{"formula": "AlWO4", "sg": "C2/m", "case": "temperature: 300", "xc": "r²SCAN+U", "c-axis lattice thermal conductivity at room temperature from the Boltzmann transport equation with r2SCAN+U [W m-1 K-1]": 27.33}
{"formula": "Cs₃AlBi₂", "sg": "P2₁/c, monoclinic", "xc": "r²SCAN+rVV10", "bulk modulus [GPa]": 11}
{"formula": "PtGaIrSiS2", "sg": "P21", "case": "gap: own, wavelength: 248, thickness: 500", "xc": "r²SCAN with independent particles and HSE06's gap, where absorption reaches 1 per μm", "remark": "by direct transitions alone, 0.08 eV above the indirect gap", "absorption onset (α = 1 μm⁻¹) [eV]": 1.71}
{"formula": "SrLaMoTcO₆", "sg": "P2₁, monoclinic", "xc": "r²SCAN+U", "formation energy from the elements [eV atom⁻¹]": -2.71}
{"formula": "LiCu₂Al₄", "sg": "R3̄m, rhombohedral", "xc": "r²SCAN", "width of the energy window where the principal components of Re ε differ in sign [eV]": 0.00, "CIELAB chroma": 10, "lightness L*": 81, "a* (redness/greenness)": -5, "CIE b*": -8, "lowest principal plasma energy [eV]": 6.26}
{"formula": "Y₄CoSc₃W₄O₂₄", "sg": "P1, triclinic", "xc": "r²SCAN+rVV10", "max. atomic moment [Bohr magnetons]": 2.75, "spontaneous magnetization [T]": 0.00, "energetic preference for ferromagnetism over the lowest-lying alternative ordering [meV per magnetic atom]": -2}
{"formula": "La₇AcO₈Te₂Se₂", "sg": "Amm2, orthorhombic", "xc": "r²SCAN+rVV10", "mass density [g/cm³]": 6.69, "energy above the lowest-energy combination of other phases [meV per atom]": 10, "cohesive energy [eV atom⁻¹]": 6.71}
{"formula": "Ba₃Bi₂O", "sg": "Cmcm, orthorhombic", "xc": "r²SCAN+rVV10", "volume [Å³ per atom]": 35.1}
{"formula": "ZrTiIr₂As₂", "sg": "P4̄m2, tetragonal", "xc": "HSE", "magnetic moment per atom [μB per atom]": 0.00}
{"formula": "HP3-SiS₂", "case": "temperature: 300", "xc": "r²SCAN", "lattice thermal conductivity κ_L in the c direction at room temperature from the phonon BTE with the r2SCAN functional [W m-1 K-1]": 16.58}
{"formula": "Rb₂Y₂Al₂OS₆", "sg": "P3̄1m, trigonal", "xc": "HSE", "theoretical energy gap [eV]": 3.43}
{"formula": "WSi₂", "sg": "Cccm, orthorhombic", "xc": "r²SCAN", "magnetic moment per atom [μB per atom]": 0.00}
{"formula": "BaCu₂SnTe₄", "sg": "P3₁21, trigonal", "case": "temperature: 600, bands: hse06, carriers: electrons, doping: 19", "xc": "AMSET without the carriers' screening of phonons (r²SCAN's bands fitted to HSE06's, with spin-orbit coupling)", "μ_e (AMSET, 600 K) [cm²/(V s)]": 20, "AMSET electron mobility along the second-best axis at 600 K [cm²/(V s)]": 23, "relative contribution of polar optical phonons to electron scattering in the pure crystal at 600 K [%]": 96, "intrinsic electron–polar-phonon scattering rate at 600 K [per ps]": 84.6, "electron drift mobility μ computed using AMSET at a carrier density of 10¹⁹ cm⁻³ and 600 K [cm²/(V s)]": 17, "electrical conductivity at an electron concentration of 10¹⁹ cm⁻³ and 600 K (AMSET) [S/cm]": 28}
{"formula": "SrZn₂P₂", "sg": "P3̄m1, trigonal", "expt.": "band gap = 1.7 eV (powder, diffuse reflectance)", "xc": "DD-RSH-CAM with spin-orbit coupling", "theoretical energy gap [eV]": 1.52}
{"formula": "β-SnSe", "sg": "Cmcm, orthorhombic", "expt.": "SnSe (orthorhombic layered, Pnma): smallest direct gap = 1.06 eV (single crystal, 300 K, spectroscopic ellipsometry)", "xc": "rev-vdW-DF2", "theoretical E_g^dir [eV]": 0.31}
{"formula": "Tl₃TaS₂", "sg": "P6̄m2, hexagonal", "xc": "r²SCAN+rVV10, for the best-conducting or the mean polarisation", "remark": "above a zero of ε1 at 4.49 eV that is too damped to count", "lowest plasmon energy ħω_p (highest-conductivity or averaged polarization) [eV]": 10.53}
{"formula": "SiB₂S₃", "sg": "Im3̄, cubic", "xc": "r²SCAN", "bulk modulus [GPa]": 30}
{"formula": "CsLaNi₃Hf₂Te₆", "sg": "P31m, trigonal", "xc": "r²SCAN", "magnetic moment per atom [μB per atom]": 0.00}
{"formula": "K₂NaSb", "sg": "F4̄3m, cubic", "xc": "HSE", "theoretical E_g^dir [eV]": 1.44}
{"formula": "ZrBeC", "sg": "P6₃/mmc, hexagonal", "xc": "r²SCAN", "line resistivity at 8 nm linewidth and 300 K (square cross-section, r2SCAN) [μΩ cm]": 29.2}
{"formula": "chalcopyrite MgSiAs₂", "xc": "a photodiode's simulation (drift-diffusion, with HSE06's gap and carriers and r²SCAN's spectrum)", "bandwidth-efficiency product [GHz]": 0.00, "QE at 850 nm [%]": 0.00}
{"formula": "Zr₅Si₄O₂S₄", "sg": "I4mm, tetragonal", "case": "spin-orbit: if heavy", "xc": "phonons alone in r²SCAN, at 300 K", "r2SCAN electron-phonon resistivity at room temperature, SOC-corrected where applicable [μΩ cm]": 39.54, "electron λ_mfp (300 K, r2SCAN, any SOC correction applied) [nm]": 11.8}
{"formula": "Ac₂Sn₂O₇", "sg": "Fd3̄m, cubic", "case": "temperature: 300, grain: 20", "xc": "r²SCAN", "lattice thermal conductivity κ_L in the c direction at room temperature from the phonon BTE with the r2SCAN functional [W m-1 K-1]": 6.82}
{"formula": "Cu₂HgGeSeS₃", "sg": "Cm, monoclinic", "xc": "r²SCAN", "mass density [g/cm³]": 5.78, "energy above the lowest-energy combination of other phases [meV per atom]": 25, "cohesive energy [eV atom⁻¹]": 3.29}